Si3GeN4SeO (P1) (P1 order with 54% unlike pairs) was studied in RPBE (remark: doubtful: it includes the strain energy of another functional's geometry), where its energy relative to the P1 order with 46% unlike pairs equals 54.52 meV/atom.

Within DFT (r2SCAN), CaCr2As2O10 (Fddd) is found to have a calculated gap between filled and empty bands at the mesh's k-points, which can be wider than the band gap (0 if under 0.1 eV) of 0.00 eV.

Within DFT (PBEsol), ZrNbSi2 (Pm) is found to have an energy of formation of -0.82 eV per atom.

ordered AlTe0.5Se0.25S0.25 (P3m1) (at a pressure of 2 GPa) was studied in PBE+D3(BJ), where its volume equals 25.1 Å³ per atom.

Within revTPSS, HfSn2SiO8 (Cmmm) ((001)-plane biaxial strain: +3%) is found to have a volume of 11.7 Å³ per atom.

LaYTi2O6 (P4/mmm) was studied in DFT (PBEsol), where its volume equals 11.6 Å³ per atom.

InGaZnO4 (R3m) was studied in DFT (r2SCAN) (remark: doubtful: it includes the strain energy of another functional's geometry), where its energy of formation equals -1.91 eV per atom.

Within DFT (PBE), zincblende AlN is found to have a volume of 10.7 Å³ per atom. Experimentally, AlN (P63mc) has a volume of 10.43 Å³/atom (diffraction).

Within PET-OMAD-S (machine-learned potential), ordered Cd0.25Hg0.25Zn0.5Se (P3m1) is found to have a shear modulus (Hill average) of 19.18 GPa, a Young's modulus (Hill average) of 51.55 GPa, an elastic constant C11 of 77.56 GPa, an elastic constant C12 of 42.48 GPa, an elastic constant C13 of 38.76 GPa and an elastic constant C33 of 103.2 GPa.

Within DFT (PBEsol), Pb3ZrTi2O9 (Pmm2) (-1% biaxial strain in the (100) plane) (remark: doubtful) is found to have a mean electron mass of 1.03 electron masses.

Within DFT (PBEsol), PdAuSn6Bi2 (C2) (at the lattice parameters of NiAuSn6Bi2) is found to have a mean distance to the nearest neighbour of 2.801 Å and a mean distance from the Pd site to its 8 nearest neighbours of 2.809 Å.

HfZrGe2O8 (I-4) was studied in MACE-MPA-0 (machine-learned potential), where its shear modulus (Hill average) equals 90.44 GPa, its Young's modulus (Hill average) equals 237.3 GPa, its elastic constant C11 equals 388.7 GPa, its elastic constant C12 equals 148.1 GPa, its elastic constant C13 equals 135.1 GPa and its elastic constant C33 equals 297.2 GPa.

IrNbS (Pmn2_1) was studied in PET-MAD-S 1.6+D3(BJ) (machine-learned potential) (remark: without LO-TO splitting), where its top optical phonon equals 388 cm⁻¹.

LuNbO4 (P-4m2) (at a pressure of 12 GPa) was studied in mBJ (remark: doubtful), where its hole mass (harmonic mean over directions) equals 1.443 m_e.

WSnS4 (Imma) ((001)-plane biaxial strain: -2%) was studied in DFT (PBEsol), where its longest distance from S to its first shell of neighbours equals 2.624 Å and its strain normal to the (001) plane equals 1.366 %.

CuScSe2 (I-42d) was studied in DFT (PBE), where its volume equals 24.8 Å³ per atom.